First-principles data

hexagonal niobium disilicide
functional: r²SCAN+rVV10
shear modulus: 154 GPa
Young's modulus: 363 GPa
experiment: shear modulus 153.2 GPa (single crystal, resonant ultrasound spectroscopy), Young's modulus 362.8 GPa (single crystal, resonant ultrasound spectroscopy)

NdNi2Si in Cmcm
functional: r2SCAN
shear modulus: 42 GPa
Young's modulus: 113 GPa

Pd2 Sb1 Th2 in P4/mbm, tetragonal
functional: r2SCAN
shear modulus: 32 GPa
Young's modulus: 86 GPa

Ni2ZnGa in Fm-3m
functional: r2SCAN
shear modulus: 42 GPa
Young's modulus: 116 GPa

Al5 Sb3 Te3 in Pmm2, orthorhombic
functional: r2SCAN
shear modulus: 23 GPa
Young's modulus: 57 GPa

ZrGe2O6 in P42/mnm
functional: r2SCAN
shear modulus: 121 GPa
Young's modulus: 310 GPa

Bi1 Se1 Te1 in C2/m, monoclinic
functional: r2SCAN
shear modulus: 6 GPa
Young's modulus: 15 GPa

Ge2 In1 Li1 O6 in Pbca, orthorhombic
functional: r2SCAN
shear modulus: 49 GPa
Young's modulus: 124 GPa